Within GGA-PBEsol, a (110) film of W (about 9 Å thick, with Mo for the outermost W) is found to have a work function Φ of 4.71 eV.
Within GGA-PBE, orthorhombic WNb(010) surface in Cmme (slab thickness = 6.9 Å) is found to have a work function Φ of 4.67 eV.
A sheet of AsNbS4 in Cm (1 layer) was studied in GGA-PBEsol (remark: doubtful), where its work function Φ equals 6.00 eV.
Within DFT-LDA, a (001)-oriented film of Ta2HfGe2Si4 (thickness ≈ 13 Å, indices referred to the ordered cell) is found to have a work function Φ of 4.49 eV.
The point defect Bi_Nb in a sheet of NbSSe (Bi doping level: 25%) was studied in GGA-PBE (remark: doubtful), where its work function Φ equals 5.91 eV.
Within rSCAN, a sheet of NbWS4 in Cm (2 layers) is found to have a work function Φ of 6.15 eV.
monoclinic Cu3Ni2(001) surface in C2/m (slab thickness = 8.0 Å) was studied in GGA-PBEsol, where its work function Φ equals 4.55 eV.
orthorhombic ScMgGe2(010) surface in Amm2 (slab thickness = 8.1 Å) was studied in WC, where its work function Φ equals 4.05 eV.
orthorhombic ruthenium diboride(100) surface (slab thickness = 5.7 Å) was studied in r²SCAN, where its work function Φ equals 5.09 eV.
monoclinic CuCo(100) surface in C2/m (slab thickness = 4.1 Å) was studied in GGA-PBE, where its work function Φ equals 4.78 eV.
Within DFT-LDA, a sheet of 1T-TaS2 in P-3m1 (2 layers) is found to have a work function Φ of 5.19 eV. In experiments on TaS2 (P-3m1), the work function is 5.2 eV.
orthorhombic palladium monogermanide(010) surface (slab thickness = 3.6 Å) was studied in r²SCAN, where its work function Φ equals 4.95 eV.
tetragonal Cr2Nb2CN(110) surface in P4mm (slab thickness = 4.3 Å) was studied in GGA-PBE (remark: doubtful), where its work function Φ equals 3.67 eV.
Within optB86b-vdW, orthorhombic Ta2ZrC3(001) surface in Immm (slab thickness = 19.3 Å) is found to have a work function Φ of 4.50 eV.
Within optB88-vdW, a (100) film of IrPtSi2 (about 7 Å thick (on the ordered crystal's own axes), with Ni for the outermost Ir) is found to have a work function Φ of 5.01 eV.
Within r²SCAN, orthorhombic Al3CoRhRu(010) surface in Amm2 (slab thickness = 6.2 Å) is found to have a work function Φ of 4.77 eV.